Computed values

triclinic PdRh3Ni4As2P2 [#1]; hybrid DFT (HSE06); calculated energy band gap: 0.00 eV
orthorhombic Zr2Zn3Al3 [#47], -0.75% equibiaxial strain in (100); DFT (r2SCAN); density of states N(E) averaged over approximately E_F ± 0.2 eV: 0.280 states/eV per atom; E(ε) − E(0): 1.497 meV/atom; average in-plane normal stress (+ tensile, − compressive): -1.829 GPa
tetragonal HfTiIr2Co2Ga2 [#115]; hybrid DFT (HSE06); calculated energy band gap: 0.00 eV
orthorhombic B4N3As [#38]; SCAN; calculated energy band gap: 0.00 eV
tetragonal YTaN2O [#99], P = 10 GPa; hybrid DFT (HSE06); lattice constant a: 3.926 Å; lattice constant c: 4.083 Å; D_calc: 8.280 g/cm^3; average nearest-neighbor distance: 2.007 Å; distance from oxygen to the closest atom in its first coordination shell: 1.859 Å; distance from O to its farthest first-shell neighbor: 1.859 Å
W2NbGe2 [P4/mbm], on the lattice of Hf2NbGe2; DFT-PBEsol; density of states N(E) averaged over approximately E_F ± 0.2 eV: 0.872 states/eV per atom
Sr2AuZn [P21/m], +1.5% biaxial strain in the (001) plane; PET-MAD-S 1.6 (machine-learned potential); E(ε) − E(0): 2.105 meV/atom; average in-plane normal stress (+ tensile, − compressive): 0.733 GPa
CoPd7 [I4/mmm]; PET-OMat-S (machine-learned potential); incompressibility: 156 GPa
monoclinic C9H10P2 [#4]; rVV10 (remark: without LO-TO splitting); highest optical phonon frequency at Γ: 3130 1/cm
monoclinic MgGeO2 [#8]; rev-vdW-DF2 (remark: doubtful: it relaxed to a cell whose proportions differ from the given one's by over 8%); volume per atom: 13.6 Å³ per atom
trigonal Ca2Hg6S5Se3 [#156]; DFT (r2SCAN); ΔE_f: -0.65 eV atom⁻¹
rhombohedral Lu8O8H7F [#160]; DFT (r2SCAN); CBM effective mass: 0.86 mₑ
orthorhombic C18Br6 [#43]; GW (G0W0@PBEsol); calculated energy band gap: 2.63 eV
monoclinic La4TiAsTe2 [#10]; DFT (r2SCAN); net spin moment: 0.70 μB/atom
tetragonal Ti5Mn3 [#123]; PET-OMat-S (machine-learned potential); incompressibility: 136 GPa
orthorhombic AlSF [#38]; B3PW91; calculated E_g^dir: 4.665 eV
triclinic CsRbLi2SiO4 [#2]; MACE-MPA-0+D3(BJ) (machine-learned potential); volume per atom: 15.0 Å³ per atom
orthorhombic Ta5VCoSb [#25]; r2SCAN+rVV10; calculated energy band gap: 0.00 eV
orthorhombic Li2GeTe3 [#44]; vdW-DF-C09; ΔE_f: -0.45 eV atom⁻¹
NaLaZr2O6 [R3], -2.25% uniaxial strain along [1-100]; DFT (r2SCAN) (remark: doubtful); harmonic average of the effective mass of holes over crystal directions: 6.172 mₑ
orthorhombic Fe3Ni [#71], P = 4 GPa; EAM (force field); volume per atom: 11.0 Å³ per atom
orthorhombic Cr2Se2ClI [#25], +1% equibiaxial strain in (001); r2SCAN+SOC; calculated energy band gap: 0.18 eV
monoclinic Hg3Zn4Te7 [#8]; BEEF-vdW (remark: doubtful: the gap is so narrow that the bands may be inverted); CBM effective mass: 0.03 mₑ
triclinic C14H30Cl2N4O8 [#1], P = 4 GPa; rVV10; volume per atom: 7.2 Å³ per atom; vs experiment: C14H30Cl2N4O8 (P1) at ambient pressure: volume = 8.63 Å³/atom (293 K, diffraction)
monoclinic BaSbAs2 [#12], shear strain of +6.75% between the [010] and [100] directions; hybrid DFT (HSE06); density of states N(E) averaged over approximately E_F ± 0.2 eV: 0.021 states/eV per atom
hexagonal BaAuSn [#194]; PET-OMat-S (machine-learned potential); ΔE_f: -0.71 eV atom⁻¹
tetragonal RbF5 [#141]; DFT (LDA); calculated E_g^dir: 1.159 eV
tetragonal Mn14FeCo [#123]; vdW-DF2; density of states N(E) averaged over approximately E_F ± 0.4 eV: 1.474 states/eV per atom; spin polarization near the Fermi level: -1.03 %; largest local magnetic moment (spin contribution): 0.566 μB
tetragonal Pb3SnSe4 [#121]; DFT-PBEsol; ΔE_f: -0.29 eV atom⁻¹
cubic Laves phase TaCo2; SevenNet-l3i5 (machine-learned potential); incompressibility: 261 GPa
tetragonal BePb4S3Se2 [#139]; DFT-PBEsol; volume per atom: 25.3 Å³ per atom
trigonal Cs2NiTeO6 [#164]; r2SCAN-L (remark: doubtful); harmonic average of the effective mass of holes over crystal directions: 5.413 mₑ